{"formula": "MnZnS2", "sg": "Cm", "case": "+2% biaxial strain in the (010) plane", "xc": "GGA-PBEsol", "largest local spin magnetic moment μ_spin [Bohr magnetons]": 4.029, "elastic strain energy [meV per atom]": 5.378, "half-trace of the in-plane stress tensor (compression negative) [GPa]": 2.292}
{"formula": "N11Na3V6", "sg": "P4bm, no. 100", "case": "under an applied pressure of 10 GPa", "xc": "HSEsol", "calculated min. direct gap [eV]": 1.216}
{"formula": "Co3Ge2PdSi2", "sg": "Pm, no. 6", "xc": "SevenNet-l3i5 (machine-learned potential)", "remark": "doubtful: it relaxed to a cell whose proportions differ from the given one's by over 8%", "VRH shear modulus G [GPa]": 39.74, "VRH Young's modulus [GPa]": 109.2}
{"formula": "Ba2Bi", "sg": "I4/mmm, no. 139", "xc": "GGA-PBE", "D(E) averaged from about 0.2 eV below to about 0.2 eV above EF [states/eV per atom]": 0.616}
{"formula": "CSi7", "sg": "Cm, no. 8", "case": "+0.75% equibiaxial strain in (001)", "xc": "PET-OMat-S (machine-learned potential)", "cell volume per atom [Å3/atom]": 18}
{"formula": "BCaO4V", "sg": "Ccc2, no. 37", "xc": "r²SCAN", "net magnetic moment μ [Bohr magnetons per atom]": 0.3}
{"formula": "AlCuNi", "sg": "I4mm, no. 107", "xc": "GGA-PBEsol", "lowest zone-center optical phonon frequency (negative if imaginary) [1/cm]": 205.1}
{"formula": "HfO8Sn3", "sg": "C222, no. 21", "case": "-2.25% equibiaxial strain in (001)", "xc": "r²SCAN", "calculated min. direct gap [eV]": 3.374}
{"formula": "cubic SrZrO3", "sg": "Pm-3m", "case": "at 5 GPa, started as Pm-3m", "xc": "SCAN", "calculated min. direct gap [eV]": 4.298}
{"formula": "BeO4Se", "sg": "I-4, no. 82", "xc": "B3LYP", "calculated band gap Eg [eV]": 6.4}
{"formula": "NbO4V", "sg": "I-4m2, no. 119", "case": "+1% equibiaxial strain in (100)", "xc": "LDA", "D(E) averaged from about 0.2 eV below to about 0.2 eV above EF [states/eV per atom]": 0.619, "DOS spin polarization near EF [%]": 89.01, "largest local spin magnetic moment μ_spin [Bohr magnetons]": 1.538}
{"formula": "B2 MnPt", "sg": "Pm-3m", "experiment": "MnPt (ordered): ordered moment 4.3 μB (for Mn, neutron diffraction)", "xc": "GGA-PBEsol", "remark": "not the ground state", "D(E) averaged from about 0.2 eV below to about 0.2 eV above EF [states/eV per atom]": 0.668, "mean carrier speed at the Fermi energy [10⁵ m/s]": 5.288, "DOS spin polarization near EF [%]": -37.90, "largest local spin magnetic moment μ_spin [Bohr magnetons]": 3.652}
{"formula": "AlBN2", "sg": "R3m", "case": "-0.5% biaxial strain in the (0001) plane", "xc": "GW (G₀W₀@PBE)", "calculated band gap Eg [eV]": 4.6}
{"formula": "ZnHgSeTe", "sg": "Pmm2", "case": "-1% biaxial strain in the (100) plane", "xc": "GGA-PBE", "cell volume per atom [Å3/atom]": 30}
{"formula": "Ca2F8GeSn", "sg": "P4mm, no. 99", "case": "under an applied pressure of 2 GPa", "xc": "r²SCAN+rVV10", "lattice parameter a [Å]": 4.088, "cell length c [Å]": 9.425, "D_calc [g/cm^3]": 4.464, "mean nearest-neighbour (NN) spacing [Å]": 2.146, "shortest Sn–neighbor distance in the first coordination shell [Å]": 2.104, "maximum distance from Sn to its first-shell neighbors [Å]": 2.192}
{"formula": "MgCd4Zn3O8", "sg": "Pm", "case": "-1.2% uniaxial strain along [001]", "xc": "LDA", "hole effective mass (harmonic mean over directions) [m_0]": 0.273, "elastic strain energy [meV per atom]": 0.431, "longitudinal stress in uniaxial tension (+) or compression (−) [GPa]": -0.860}
{"formula": "PbCaHf2O6", "sg": "P4/mmm", "xc": "GGA-PBEsol", "electron effective mass m* [m_0]": 0.62}
{"formula": "C6Nb5", "sg": "P63/mcm, no. 193", "xc": "PET-OMat-S (machine-learned potential)", "lowest zone-center optical phonon frequency (negative if imaginary) [1/cm]": 118.0}
{"formula": "ZnO", "sg": "P42/mnm", "experiment": "ZnO (P63mc): highest zone-centre phonon 551.7 cm⁻¹ (single crystal, 10 K, inelastic neutron scattering)", "xc": "GGA-PBE", "remark": "without LO-TO splitting", "highest Γ-point phonon frequency [1/cm]": 550}
{"formula": "ordered Ge0.5Si0.5O2", "sg": "P21/c, no. 14", "xc": "GW (G₀W₀@PBE)", "calculated min. direct gap [eV]": 5.024}
{"formula": "CoH3Pb", "sg": "Cmcm, no. 63", "case": "-1.2% equibiaxial strain in (010)", "xc": "rVV10", "cell volume per atom [Å3/atom]": 12}
{"formula": "C2TaV", "sg": "P4/mmm, no. 123", "xc": "PET-OMat-S (machine-learned potential)", "elastic constant C44 [GPa]": 157.7, "polycrystalline Poisson's ratio ν (Hill average)": 0.238, "longitudinal wave velocity of the polycrystalline aggregate [km s⁻¹]": 7.322, "polycrystalline shear wave velocity [km s⁻¹]": 4.295, "Debye temperature ΘD from the average sound velocity [K]": 651.6}
{"formula": "KLuTe2", "sg": "I4/mcm, no. 140", "xc": "SevenNet-0 (machine-learned potential)", "elastic constant C44 [GPa]": 3.77, "polycrystalline Poisson's ratio ν (Hill average)": 0.310, "longitudinal wave velocity of the polycrystalline aggregate [km s⁻¹]": 2.097, "polycrystalline shear wave velocity [km s⁻¹]": 1.101, "Debye temperature ΘD from the average sound velocity [K]": 109.5}
{"formula": "SSe5W3", "case": "atomically thin sheet, strained +2% along both in-plane axes", "xc": "WC", "calculated band gap Eg [eV]": 1.5}